* rock-salt KF: r²SCAN+D3 volume 18 Å^3/atom [measured: volume 19.11 Å³/atom (diffraction)]
* InAs: PET-OMat (a learned potential that was trained on PBE), at its own relaxed structure and not DFT's formation enthalpy -0.2 eV atom⁻¹ [measured: formation enthalpy -57.7 kJ/mol (ZnS type, 298 K)]
* Sn2Ta2O7 (Fd-3m), on the r2SCAN structure: HLE17 computed E_g (direct) 1.42 eV
* orthorhombic La2S3 (Pnma): PBE+D3 computed energy gap 0.9 eV [measured: La2S3 (phase not stated): band gap 2.77 eV]